| Crystal | Space group | experiment | Theory | Remark | Result |
|---|---|---|---|---|---|
| Sb2S2Se | No. 166 | - | PET-OMat-S+D3(BJ) (machine-learned potential) | without LO-TO splitting | maximum zone-center phonon frequency (no LO-TO splitting) 278 cm⁻¹ |
| L21 TaNi2Ga | - | volume 13.05 Å³/atom (diffraction) | LDA | - | volume per atom 13 Å3/atom |